DFT results

Within evGW0@r2SCAN, AlN (space group F-43m) (+2% biaxial strain in the (001) plane, other dimensions held) is found to have a theoretical direct band gap of 5.968 eV. Measurements on AlN (F-43m) find a smallest direct gap of 5.93 eV (film, spectroscopic ellipsometry).